- L12 PbPt3 (Pm-3m): GGA-PBE mass density 18.69 g/cc, average nearest-neighbor distance 2.920 Å, cell length a 4.129 Å, average distance from the Pb site to its 12 nearest neighbors 2.920 Å [experiment: a = 4.04 Å (L1_2 (AuCu3 type))]
- Sn2W2SeTe7 (P3m1): rev-vdW-DF2 volume 26.9 A^3/atom
- Ag3CuCl2Br2 (R-3m): GGA-PBE volume 22.0 A^3/atom
- BiMnNa (P4/nmm), ε_biax = +1.5% in the (110) plane, all other strains zero: vdW-DF-cx highest spin moment of any atom 4.200 μB [experiment: unstrained BiMnNa (P4/nmm): ordered moment 4.5 μB (powder, for Mn, 16 K, neutron diffraction)]
- KCsO (F-43m), (111)-plane biaxial strain: -0.8%: GGA-PBE volume 27.6 A^3/atom
- PbRe6GeC2 (P4/mmm): PET-OMat-S (machine-learned potential) volume 14.3 A^3/atom
- ordered ZnS0.5Se0.5 (Pmn21): Stillinger-Weber (force field) volume 21.4 A^3/atom
- ordered AlSe0.5S0.5, atomically thin sheet: GGA-PBEsol average nearest-neighbor distance 2.383 Å, vertical distance between the top and bottom atoms 4.841 Å, cell length a 3.633 Å, average distance from the Al site to its 4 nearest neighbors 2.433 Å